Calculated properties

SCAN gives CoPdSi [F-43m] a DOS near EF (about ±0.2 eV) of 0.504 states/eV per atom and an avg. Fermi velocity vF of 5.577 10⁵ m/s.

PBEsol predicts that SrMgAl4 [P6/mmm] (uniaxially strained by +2% along [11-20]) (remark: doubtful: the k-mesh, or the interpolation on it, may be too coarse) has an average volume per atom of 22 Å3/atom.

vdW-DF-cx predicts that ScInTe2 [P63/mmc] has an average volume per atom of 29 Å3/atom.

Measurements on unstrained Li2O (Fm-3m) find a volume of 8.18 Å³/atom (diffraction). HSE06 gives Li2O [Fm-3m] (+4.5% uniaxial strain along [001]) an average volume per atom of 8 Å3/atom.

r2SCAN predicts that Sn2Sb2Te2Se3 [Cm] has an average volume per atom of 31 Å3/atom.

PET-OMAD-S (machine-learned potential) predicts that Ti2N2O [Cmc21] (remark: without LO-TO splitting) has a top zone-centre optical mode of 854 cm-1.

HSE06 predicts that Sn3SSe2 [C2/c] (remark: doubtful: it includes the strain energy of another functional's geometry) has a heat of formation of -0.4 eV per atom.

PBEsol gives half-Heusler ScPdSb (biaxially strained by +0.5% in the (001) plane) an average volume per atom of 21 Å3/atom.

r2SCAN gives Ca4Sn2Te7Se [Pm] a Te-site bond distance averaged over the first neighbor shell of 3.166 angstrom.

PBEsol gives NiAs-type scandium monotelluride (+2% strain along [1-100], no Poisson relaxation) a lowest optical phonon frequency at Γ (imaginary shown as negative) of 116.7 cm-1.

LDA predicts that Mg2Zn3S2Te3 [Imm2] has an effective mass of electrons of 0.13 m_e.

DD-PBE0+SOC gives Ga4AlBN6 [R3] (pressurized to 6 GPa) a calculated Eg of 4.6 eV.